Cs2LiBiCl6 in Fm-3m, No. 225, at 4 GPa
functional: PW91
calculated band gap: 3.5 eV

CaCu2O2 in I41/amd, No. 141, +0.75% shear strain between [110] and [001]
functional: PBE+D3
energy relative to the unstrained cell: 0.084 meV/atom
shear stress: 0.236 GPa

ordered W0.5Mo0.5SeTe in P21/m, No. 11, +1.6% biaxial strain in the (001) plane, other dimensions held
functional: PBE
density of states within about 0.4 eV of the Fermi level: 0.321 states/eV per atom

rocksalt ZnO in Fm-3m, No. 225, +1% biaxial strain in the (001) plane
functional: GW (G0W0 from PBE)
calculated band gap: 2.0 eV
lab value: unstrained ZnO (phase not stated): band gap = 3.37 eV (intrinsic ZnO)

ordered K0.5Na0.5Cl in P-3m1, No. 164, +1.5% biaxial strain in the (0001) plane
functional: PBE
hole mass (harmonic mean over directions): 1.614 m_e
energy relative to the unstrained cell: 1.130 meV/atom
mean in-plane stress, positive in tension: 0.583 GPa

ordered In0.5Al0.5Sb0.75As0.25 in R3m, No. 160
functional: PET-OMAD-S (machine-learned potential)
remark: without LO-TO splitting
top optical phonon: 345 cm⁻¹

TaW3Mo2N6 in P3m1, +1.6% biaxial strain in the (0001) plane
functional: r2SCAN
lattice constant a: 2.925 Å
lattice constant c: 17.07 Å
density: 13.24 g/cm³
mean distance to the nearest neighbour: 2.191 Å
shortest distance from Mo to its first shell of neighbours: 2.220 Å
longest distance from Mo to its first shell of neighbours: 2.249 Å

Cs2LiFeF6 in P-3m1
functional: AM05
largest spin moment on one atom: 4.111 μB

Ca3ZnO4 in P-6m2, No. 187
functional: PBE
volume: 16 Å³ per atom

ε-TiH2 in I4/mmm, -0.5% biaxial strain in the (110) plane
functional: LDA
volume: 7 Å³ per atom
lab value: unstrained TiH2 (I4/mmm): volume = 7.25 Å³/atom (diffraction)

Pb3ZnTe4 in R-3m, at 6 GPa
functional: PBEsol
lattice constant a: 4.243 Å
lattice constant c: 42.52 Å
density: 8.996 g/cm³
mean distance to the nearest neighbour: 2.988 Å
mean distance from the Te site to its 6 nearest neighbours: 3.028 Å

Ba3Fe2TiO8 in Ama2, No. 40
functional: PBE+U
net moment: 0.0 μB per atom

normal spinel MgGa2O4, -1% biaxial strain in the (001) plane
functional: mBJ
mean electron mass: 0.39 electron masses

sinoite (Si2N2O), -1.2% biaxial strain in the (010) plane
functional: PBE
energy relative to the unstrained cell: 3.844 meV/atom
mean in-plane stress, positive in tension: -3.828 GPa

HfZrTaN3 in P3m1, No. 156
functional: PBE+D3(BJ)-ATM+SOC
volume: 11 Å³ per atom

KEuHfWO6 in F-43m, No. 216
functional: LAK
calculated band gap: 0.0 eV